Simulation summary

compound & symmetry & case & method & remark & result & measured \\
\hline
TaPt$_2$SSe$_5$ & P3m1 & - & HSE06+D3(BJ) & - & electronic density of states near the Fermi level (within about 0.2 eV) 0.221 states/eV per atom & - \\
TiAuGa & F-43m & - & DFT-LDA & - & conduction-band effective mass 0.69 mₑ & - \\
CuGa2AsS2 & I-4m2 & +1% uniaxial strain along [100] & PET-MAD-S 1.6+D3(BJ) (machine-learned potential) & - & average volume per atom 20 A^3/atom & - \\
Li$_4$CuSi & P4/mmm & on the lattice of Au4CuSi & DFT (PBEsol) & - & electronic density of states near the Fermi level (within about 0.2 eV) 0.382 states/eV per atom; direction-averaged Drude plasma frequency 3.664 eV; ω$_p$ (basal plane) 4.026 eV; intraband plasma energy for polarisation parallel to the c axis 2.803 eV; ⟨ρλ⟩ (orientational average) 18.86 10⁻¹⁶ Ω m²; ρλ figure of merit for basal-plane transport 16.00 10⁻¹⁶ Ω m² & - \\
BN & P63/mmc & started as NiAs type & DFT-LDA & - & heat of formation 0.2 eV per atom & BN (c-BN (cubic)): formation enthalpy -266.8 kJ/mol, or -1.383 eV/atom (298 K, fluorine bomb calorimetry) \\
PdCu3 & Cmcm & - & PET-OMat-S (machine-learned potential) & - & average volume per atom 13 A^3/atom & PdCu3 (P4/mmm): volume 12.50 Å³/atom (diffraction) \\
KTaAs$_2$ & I-42d & +0.8% biaxial strain in the (001) plane & HSE06 hybrid DFT & without LO-TO splitting & top zone-centre optical mode 303 cm^-1 & - \\
Ti$_2$FeIr$_2$NiAl$_2$ & P-4m2 & - & DFT (PBEsol) & without LO-TO splitting & top zone-centre optical mode 389 cm^-1 & - \\
HfTiZrNi4Sb4 & I-4 & - & HSE06 hybrid DFT & - & heat of formation -0.7 eV per atom & - \\
ordered AlAs$_{0.4}$P$_{0.6}$ & R3m & -0.75% biaxial strain in the (0001) plane & r2SCAN meta-GGA & without LO-TO splitting & top zone-centre optical mode 467 cm^-1 & - \\
RuNO$_2$F$_6$ & Cmmm & - & r2SCAN+D3(BJ) & - & a 6.835 angstrom; cell parameter along the c axis 5.501 angstrom; volumetric mass density 3.372 g/cc; nearest-neighbor distance averaged over all atoms 1.640 angstrom & - \\
BaMg2Cu2 & I4/mmm & - & DFT-LDA & - & average volume per atom 22 A^3/atom & - \\
ordered Mg$_{0.5}$Zn$_{0.5}$O & P-6m2 & at 4 GPa & DFT (PBEsol) & - & average volume per atom 11 A^3/atom & - \\
YSe2 & C2/m & - & r2SCAN meta-GGA & - & average volume per atom 27 A^3/atom & - \\
zinc blende magnesium selenide & - & +2.4% biaxial strain in the (111) plane & r2SCAN meta-GGA & - & a 5.999 angstrom; volumetric mass density 3.181 g/cc; nearest-neighbor distance averaged over all atoms 2.577 angstrom; shortest Mg–neighbor distance in the first coordination shell 2.577 angstrom; distance from Mg to its farthest first-shell neighbor 2.605 angstrom; strain perpendicular to the (111) plane -1.805 % & unstrained MgSe (phase not stated): density 4.21 g/cm³ \\
NiNbP$_2$ & P6$_3$/mmc & - & DFT (PBEsol) & - & electron-phonon resistivity at 300 K 15 μΩ·cm & - \\
K$_5$LiO$_2$Po & P4/mmm & - & r2SCAN meta-GGA & - & volumetric mass density 2.780 g/cc; nearest-neighbor distance averaged over all atoms 2.513 angstrom; a 5.343 angstrom; cell parameter along the c axis 9.279 angstrom; ⟨d⟩ from the Li site to its 2 NNs 1.771 angstrom & - \\
tungsten trioxide (WO$_3$) & P-42$_1$m & - & HISS & without LO-TO splitting & top zone-centre optical mode 1117 cm^-1 & - \\
Ag$_2$ZnSiSe$_4$ & I-42m & on the lattice of Ag2ZnSiS4 & B3PW91 & - & theoretical electronic band gap 2.2 eV & - \\
Ti$_3$B$_4$ & Immm & - & HSE06 hybrid DFT & - & electronic density of states near the Fermi level (within about 0.2 eV) 0.230 states/eV per atom & - \\
Cs$_2$TlPO$_4$ & Imm2 & - & AM05 & - & ⟨ε$_∞$⟩ 3.267; long-wavelength index of refraction (isotropic average) 1.808 & - \\
ordered HfAs$_{0.5}$P$_{0.5}$ & R3m & - & HSE06 hybrid DFT & - & theoretical electronic band gap 0.0 eV & - \\
Ba$_2$LaZrO$_6$ & C2/m & at 4 GPa & HSE06 hybrid DFT & - & average volume per atom 16 A^3/atom & - \\
CdZnSe2 & I-42d & - & GW (G0W0 from r2SCAN) & - & theoretical electronic band gap 2.0 eV & CdZnSe2 (alloy, F-43m): band gap 2.1 eV (experimental value quoted from Adachi's 2009 compilation) \\
ordered Sc$_{0.5}$Ga$_{0.5}$N & C2/m & - & MACE-MPA-0 (machine-learned potential) & - & average volume per atom 11 A^3/atom & - \\
VFe$_2$Ga & Fm-3m & - & PBEsol+DMFT & - & largest paramagnetic-state d-shell local moment at long times 0.081 μB; maximum equal-time d-shell moment 1.742 μB & - \\
NbWMoO$_9$ & P3m1 & - & HSE06 hybrid DFT & - & average volume per atom 14 A^3/atom & - \\
Mg$_3$VO$_4$ & P2/c & -3.6% biaxial strain in the (100) plane & PET-OMat-S (machine-learned potential) & without LO-TO splitting & top zone-centre optical mode 597 cm^-1 & - \\
β-SrBr2 & Fm-3m & - & DFT (PBEsol) & - & bulk elastic modulus 32 GPa & - \\
GaAl2BP4 & Amm2 & - & r2SCAN meta-GGA & without LO-TO splitting & top zone-centre optical mode 595 cm^-1 & - \\
Zr2PtS2Se4 & P3m1 & - & rVV10 & - & elastic constant C$_{44}$ 13.98 GPa; ν (Hill average) 0.237 & - \\
YNi$_2$Si$_2$ & I4/mmm & +1% biaxial strain in the (110) plane & HSE06 hybrid DFT & without LO-TO splitting & top zone-centre optical mode 365 cm^-1 & - \\